Simulation summary

C3H5AuClN [No. 11] (at 1 GPa) was studied in rVV10, where its volume equals 11.4 Å³/atom.

In the lab, IrGe (Pnma) shows a volume of 15.37 Å³/atom (diffraction). Within HSE12, IrGe [F-43m] is found to have a volume of 20.4 Å³/atom.

Within DFT (PBEsol), V2GaC [R-3m] is found to have a volume of 11.8 Å³/atom.

In experiments on Ta5B6 (Cmmm), the volume is 10.61 Å³/atom (diffraction). Ta5B6 [No. 65] was studied in DFT (r2SCAN), where its volume equals 10.7 Å³/atom.

Measurements on ZnS (F-43m) find a volume of 19.78 Å³/atom (diffraction). Within CHGNet 0.3.0 (machine-learned potential), zinc-blende ZnS is found to have a volume of 20.2 Å³/atom.

Rb2VF4 [I4/mmm] (spins parallel) was studied in DFT-LDA, where its volume equals 15.8 Å³/atom.

BiHBrI [No. 156] was studied in SevenNet-0+D3(BJ) (machine-learned potential), where its volume equals 24.9 Å³/atom.

PtNi2IrSc2 [No. 15] was studied in hybrid DFT (HSE06), where its volume equals 15.1 Å³/atom.

CrAlCa2F10 [No. 2] (at 6 GPa) was studied in DFT (r2SCAN), where its volume equals 11.6 Å³/atom.

GdMnSi [P4/nmm] was studied in PET-OMat-S (machine-learned potential), where its volume equals 18.6 Å³/atom.

Within PET-OMAD-S (machine-learned potential), CuMgRbTe2 [No. 119] (uniaxially strained by +1% along [110]) is found to have a volume of 29.0 Å³/atom.

Within DFT (PBEsol), CaTlSbCl6 [No. 149] is found to have a volume of 31.4 Å³/atom.

Mn2CoAl3 [P4/mmm] (+1.5% biaxial strain in the (001) plane) was studied in PET-OMat-S (machine-learned potential), where its volume equals 12.8 Å³/atom.

Ni2Ir2Ru3 [No. 166] (under biaxial strain of +2% in the (10-10) plane) was studied in DFT (PBEsol), where its volume equals 13.2 Å³/atom.

Within SevenNet-0 (machine-learned potential), TaScC2 [No. 59] (uniaxially strained by -3% along [100]) is found to have a volume of 11.8 Å³/atom.

GaAl3BP5 [No. 8] (uniaxially strained by +2% along [001]) was studied in DFT (r2SCAN), where its volume equals 18.6 Å³/atom.

Measurements on K2MnSe2 (Ibam) find a volume of 30.44 Å³/atom (diffraction). Within DFT (r2SCAN), K2MnSe2 [Ibam] (remark: not the ground state) is found to have a volume of 30.6 Å³/atom.

Within SCAN, GaAuS2 [No. 122] is found to have a volume of 21.1 Å³/atom.

Measurements on unstrained Cs2AgBiCl6 (Fm-3m) find a volume of 31.43 Å³/atom (293 K, diffraction). cesium silver bismuth chloride double perovskite [No. 225] (under biaxial strain of -2.25% in the (001) plane) was studied in DFT (r2SCAN), where its volume equals 30.7 Å³/atom.

Within PET-MAD-S 1.6 (machine-learned potential), Ga13P2 [No. 166] is found to have a volume of 22.9 Å³/atom.

Within MACE-MPA-0 (machine-learned potential), Li2BeGeSe4 [No. 40] (remark: doubtful: it relaxed to a cell whose proportions differ from the given one's by over 8%) is found to have a volume of 23.7 Å³/atom.

Within DFT (PBEsol), Sr2SbTaO6 [Fm-3m] (at 6 GPa) is found to have a volume of 14.2 Å³/atom.

In2LaO4 [No. 63] was studied in DFT (r2SCAN), where its volume equals 14.3 Å³/atom.

In experiments on unstrained GdH3 (P-3c1), the volume is 10.13 Å³/atom (diffraction). gadolinium trihydride [No. 194] (under biaxial strain of -2% in the (0001) plane) was studied in mBEEF, where its volume equals 9.8 Å³/atom.

HfZrPt2Pd4 [P4/mmm] (+1.6% biaxial strain in the (110) plane) was studied in DFT (PBEsol), where its volume equals 15.9 Å³/atom.

Within hybrid DFT (HSE06), Al3GaP2As2 [No. 38] is found to have a volume of 21.6 Å³/atom.

Hf4C2GeZn [P-6m2] was studied in PBEsol+SOC, where its volume equals 15.7 Å³/atom.

RhCaSe3 [No. 63] (under biaxial strain of -1% in the (001) plane) was studied in MACE-MPA-0 (machine-learned potential), where its volume equals 21.3 Å³/atom.

In the lab, VFe (Pm-3m) shows a volume of 12.32 Å³/atom (diffraction). VFe [P4/mmm] was studied in DFT-LDA, where its volume equals 11.1 Å³/atom.

Within CHGNet 0.3.0 (machine-learned potential), Mg5TeSe4 [No. 71] (under biaxial strain of +2% in the (100) plane) is found to have a volume of 22.4 Å³/atom.

Experimentally, CdTiO3 (Pna21) has a volume of 11.03 Å³/atom (diffraction). Within hybrid DFT (HSE06), perovskite cadmium titanate [No. 62] is found to have a volume of 10.9 Å³/atom.

Ba2MoWO6 [Fm-3m] was studied in MS2 (remark: doubtful: the cell isn't fully relaxed), where its volume equals 13.2 Å³/atom.